First-principles data

Crystal  Space group  Functional  Remark  Result  measured
CsMnAs  P4/nmm  rVV10  not the ground state  density 4.612 g cm⁻³; mean nearest-neighbour (NN) spacing 2.808 angstrom; a-axis lattice constant 3.957 angstrom; unit cell dimension c 12.08 angstrom; average distance from the Cs site to its 12 nearest neighbors 3.882 angstrom  a = 4.417 Å (powder, 10 K, neutron diffraction)
InGa2Si  Pmmm  GGA-PBEsol  -  calculated energy gap 0.00 eV  -
SrCa2As2  P-3m1  r²SCAN  -  V/N 30.7 Å³ per atom  -
TiTaCu  P4/nmm  LDA  doubtful: it includes the strain energy of another functional's geometry  formation enthalpy -0.06 eV/atom  -